Calculated properties

CuYP (space group I41md, #109) by vdW-DF2 → density of states within about 0.4 eV of the Fermi energy 0.427 states/eV per atom
Al4N2PAs (11-20) (space group P3m1, #156), 3.5 Å thick by SevenNet-l3i5 (machine-learned potential) → γ_surf 0.23 J/m2
VNb2Ta4C7 (space group R3m, #160) by PET-MAD-S 1.6 (machine-learned potential) → Hill-averaged shear modulus GH 146.6 GPa, Young's modulus (Voigt–Reuss–Hill average) 366.7 GPa, elastic stiffness constant C11 428.5 GPa, elastic stiffness constant C12 130.5 GPa, elastic stiffness constant C13 175.2 GPa, elastic stiffness constant C33 387.3 GPa
BiZr6Sb (space group Pm-3, #200), neutral V_Sb defect, relative to the pure elements, supercell of 32 atoms by GGA-PBEsol → formation energy E_f 4.59 eV
VSrO3 (010) (space group P21/m, #11), 4.0 Å thick by HSE06 hybrid DFT → γ_surf 0.58 J/m2
AlCu3Pt4 (space group C2/m, #12) by GGA-PBEsol (remark: doubtful: it relaxed to a cell whose proportions differ from the given one's by over 8%) → formation enthalpy -0.44 eV atom⁻¹
AlPd6Mo (space group P4/mmm, #123), Sn_Al defect, 1 out of 4 by GGA-PBEsol → substitutional energy 0.77 eV
Ni5Pt2Fe2Mn (space group C2/m, #12), neutral Pt_Ni defect (next to 4 Fe, 3 Mn, 4 Ni and 1 Pt), calculated in a cell of 30 atoms by GGA-PBEsol → density of states within about 0.4 eV of the Fermi energy 1.003 states/eV per atom, spin polarisation near the Fermi level -24.45 %, total spin magnetic moment of the cell 38.01 μ_B, largest on-site spin moment 3.189 μ_B
Cd2NaCsSb2 (space group P-3m1, #164), As_Sb defect, 1 out of 8 by HSE06 hybrid DFT → density of states within about 0.4 eV of the Fermi energy 0.024 states/eV per atom
Ti9FeAu17 (space group I4mm) by r2SCAN meta-GGA → density of states within about 0.4 eV of the Fermi energy 0.513 states/eV per atom
Ga2Al2In2Te5Se (space group Cm, #8) by rev-vdW-DF2 → mean atomic volume 31.7 A^3/atom
Ni9ScGe2 (space group P4/mmm, #123) by AM05 → density of states within about 0.4 eV of the Fermi energy 0.806 states/eV per atom
GeSi3C (space group R3m, #160), Co_Si defect (site 3 of 6), 1 out of 18 by r2SCAN+rVV10 → density of states within about 0.4 eV of the Fermi energy 0.158 states/eV per atom
Ni5Ir5La2 (space group Pmmm, #47), Ag_Ir defect (next to 4 Ir and 4 Ni), 10% Ag doping by r2SCAN meta-GGA → density of states within about 0.4 eV of the Fermi energy 0.904 states/eV per atom
SbP5 (001) (space group P21/m, #11), 5.4 Å thick by PBEsol+D3(BJ) (remark: doubtful: it includes the strain energy of another functional's geometry) → γ_surf 0.74 J/m2
GaTi3Zr3Sb2 (space group P-62m, #189), neutral V_Zr defect, calculated in a cell of 27 atoms by DFT-LDA → density of states within about 0.4 eV of the Fermi energy 0.819 states/eV per atom
FeLa (space group P63/mmc, #194) by PBEsol+DMFT → largest screened d-shell local moment in the paramagnetic phase 0.927 μ_B, largest unscreened (instantaneous) d-shell local moment 1.984 μ_B
Co7Fe2Sc3 (space group R-3m, #166), Cu_Fe defect, 1 out of 6 by r2SCAN meta-GGA (remark: doubtful: it includes the strain energy of another functional's geometry) → substitutional energy 0.40 eV
Al3Y9S2O (space group P-3m1, #164) by vdW-DF2 (remark: doubtful: the cell and its end members may not have kept one structure) → mixing energy relative to Y3AlO and Y3AlS in the Pm-3m structure 4.192 meV/atom
Na2SiTeO6 (space group R3) by LDA+U → calculated max. energy gap near EF 3.465 eV, calculated gap between the highest occupied and lowest unoccupied levels 3.465 eV
InZr3Hf3 (space group P63/m, #176) by rev-vdW-DF2 → density of states within about 0.4 eV of the Fermi energy 1.038 states/eV per atom
In3Ga2P4Sb (space group R3m), (11-20) surface, 4.1 Å film by GGA-PBEsol → E_vac − E_VBM 5.37 eV
β-PtO2 (space group Pnnm), Ge substituting for Pt, 1 in 8 by DD-RSH-CAM → calculated max. energy gap near EF 2.168 eV, calculated gap between the highest occupied and lowest unoccupied levels 2.168 eV; vs measured: PtO2 (P-3m1): band gap 1.3 eV (film, optical)
Au (100) (space group C2/m, #12), 8.9 Å thick by rMS-RPBEl → density of states within about 0.4 eV of the Fermi energy 0.312 states/eV per atom
CdSbP (space group C2), Sn substituting for Sb, 1 in 8 by r2SCAN meta-GGA → a 4.806 Å, length of lattice vector b 11.59 Å, c-axis length 6.165 Å, mean distance between the dopant and its 4 nearest neighbours 2.810 Å, volume change per atom -0.679 %
Na4HF3 (space group Pm-3m, #221) by r2SCAN meta-GGA → a 4.630 Å
Nb2CuO6 (100) (space group P-1, #2), 7.3 Å thick by GW (G₀W₀@r2SCAN) (remark: not the ground state) → calculated Eg 3.71 eV; vs measured: Nb2CuO6 (phase not stated): band gap 1.9 eV (powder, p-type, solution combustion synthesis, calcined at 600 C)
VWGeSi3 (space group Amm2), Hf substituting for W, 1 in 6 by r2SCAN+rVV10 → density of states within about 0.4 eV of the Fermi energy 0.300 states/eV per atom
MgScHfFe (space group P4mm), (110) surface, 8.6 Å film by HSE06 hybrid DFT (remark: doubtful: it includes the strain energy of another functional's geometry) → γ_surf 1.46 J/m2
AlZn2NO2 (space group Cmc21, #36), Ga_Al defect, 1 out of 6 by AM05 (remark: doubtful: it includes the strain energy of another functional's geometry) → substitutional energy 2.09 eV
Zn4Y2Mg (space group C2/m, #12) by GAM → mean atomic volume 21.0 A^3/atom
AlGaIn2As4 (space group I-42m, #121), Sn_Ga defect, 1 out of 5 by r2SCAN+rVV10 → calculated max. energy gap near EF 0.656 eV, calculated gap between the highest occupied and lowest unoccupied levels 0.000 eV